Calculated properties

ordered ZnS0.5Se0.5 (space group No. 156) (at 1 GPa) was studied in PBE, where its a equals 3.928 Å, its cell parameter along the c axis equals 12.87 Å, its crystallographic density Dx equals 4.669 g/cm^3, its average nearest-neighbor distance equals 2.386 Å, its shortest Se–neighbor distance in the first coordination shell equals 2.435 Å and its first-shell Se bond distance (max.) equals 2.474 Å.
K2BiAsSnS6 (space group No. 143) (+1% biaxial strain in the (0001) plane) was studied in r2SCAN, where its a equals 6.897 Å, its cell parameter along the c axis equals 7.351 Å, its crystallographic density Dx equals 3.691 g/cm^3, its average nearest-neighbor distance equals 2.574 Å, its shortest As–neighbor distance in the first coordination shell equals 2.301 Å and its first-shell As bond distance (max.) equals 2.301 Å.
Li3RuCo2O6 (space group No. 12) was studied in PBE+U, where its a equals 5.206 Å, its lattice parameter b equals 8.998 Å, its cell parameter along the c axis equals 5.129 Å and its ∠(a, c) of the conventional cell equals 110.0 degrees.
Within PBE+U, lithium chromium titanate (LiCrTiO4) (space group No. 74) is found to have an a of 5.959 Å, a lattice parameter b of 5.968 Å and a cell parameter along the c axis of 8.405 Å.
Within PBE, ordered In0.25Sc0.5Al0.25N (space group No. 115) is found to have an a of 3.423 Å, a cell parameter along the c axis of 9.495 Å, a crystallographic density Dx of 4.295 g/cm^3, an average nearest-neighbor distance of 2.057 Å, a shortest Al–neighbor distance in the first coordination shell of 1.967 Å and a first-shell Al bond distance (max.) of 1.967 Å.
Within LDA, β-molybdenum disilicide (space group No. 180) is found to have an a of 4.551 Å, a cell parameter along the c axis of 6.531 Å, a crystallographic density Dx of 6.470 g/cm^3 and an average nearest-neighbor distance of 2.538 Å. As measured, it has a = 4.596, c = 6.55 Å (CrSi2 type, hexagonal, 300 K) and a density of 6.32 g/cm³ (β, CrSi2 type).
Within PBE, zirconium diselenide (ZrSe2) (space group No. 137) is found to have an a of 4.652 Å, a cell parameter along the c axis of 6.731 Å, a crystallographic density Dx of 5.681 g/cm^3 and an average nearest-neighbor distance of 2.699 Å. When ZrSe2 (hexagonal, P-3m1) is measured, the density is 5.48 g/cm³.
TaSi7C8 (space group No. 160) (+2.4% uniaxial strain along [0001]) was studied in PBE, where its a equals 3.118 Å, its cell parameter along the c axis equals 63.78 Å, its crystallographic density Dx equals 4.394 g/cm^3, its average nearest-neighbor distance equals 1.920 Å, its shortest C–neighbor distance in the first coordination shell equals 1.907 Å and its first-shell C bond distance (max.) equals 2.056 Å.
Within PBEsol, ordered Mg0.25Cd0.25Zn0.5O (space group No. 156) (-0.75% biaxial strain in the (0001) plane) is found to have an a of 3.291 Å, a cell parameter along the c axis of 10.90 Å, a crystallographic density Dx of 5.384 g/cm^3, an average nearest-neighbor distance of 1.988 Å, a shortest Mg–neighbor distance in the first coordination shell of 1.971 Å and a first-shell Mg bond distance (max.) of 1.986 Å.
Within PBEsol, TaWO4 (space group No. 65) (at 5 GPa) is found to have an a of 6.971 Å, a lattice parameter b of 7.011 Å, a cell parameter along the c axis of 2.742 Å, a crystallographic density Dx of 10.63 g/cm^3, an average nearest-neighbor distance of 1.982 Å and an average nearest-neighbor distance at the 6-coordinate W site of 2.012 Å.
Within PBEsol, InAl2N3 (space group No. 9) (-0.75% biaxial strain in the (001) plane) is found to have an a of 9.665 Å, a lattice parameter b of 5.597 Å, a cell parameter along the c axis of 6.116 Å, a crystallographic density Dx of 4.944 g/cm^3, an average nearest-neighbor distance of 1.920 Å and a shortest In–neighbor distance in the first coordination shell of 2.123 Å.
Within PBE, Eu3CeO4 (space group No. 38) (at 15 GPa) is found to have an a of 3.698 Å, a lattice parameter b of 7.379 Å, a cell parameter along the c axis of 10.44 Å, a crystallographic density Dx of 7.698 g/cm^3, an average nearest-neighbor distance of 2.235 Å and an average nearest-neighbor distance at the 4-coordinate Eu site of 2.273 Å.
Within PBEsol, ordered Sc0.5In0.5N (space group No. 12) (-1.6% biaxial strain in the (001) plane) is found to have an a of 20.88 Å, a lattice parameter b of 3.176 Å, a cell parameter along the c axis of 5.657 Å, a crystallographic density Dx of 6.683 g/cm^3, an average nearest-neighbor distance of 2.238 Å and a shortest Sc–neighbor distance in the first coordination shell of 2.197 Å.
Within r2SCAN, chalcopyrite cadmium germanium arsenide (-0.75% biaxial strain in the (001) plane) is found to have an a of 5.940 Å, a cell parameter along the c axis of 11.41 Å, a crystallographic density Dx of 5.527 g/cm^3, an average nearest-neighbor distance of 2.493 Å, a shortest As–neighbor distance in the first coordination shell of 2.444 Å and a first-shell As bond distance (max.) of 2.640 Å. In experiments on unstrained CdGeAs2 (I-42d), a = 5.943, c = 11.216 Å (298 K, X-ray diffraction) and the density is 5.6 g/cm³ (crystalline state).
Within PBE, Ti3Rh3Co2 (space group No. 55) is found to have an a of 5.311 Å, a lattice parameter b of 10.26 Å and a cell parameter along the c axis of 4.029 Å.
VPtSe4 (space group C2/m) (+1.2% biaxial strain in the (100) plane) was studied in PBE+D3(BJ), where its a equals 12.31 Å, its lattice parameter b equals 3.598 Å, its cell parameter along the c axis equals 6.373 Å, its crystallographic density Dx equals 7.696 g/cm^3, its average nearest-neighbor distance equals 2.516 Å and its shortest Pt–neighbor distance in the first coordination shell equals 2.523 Å.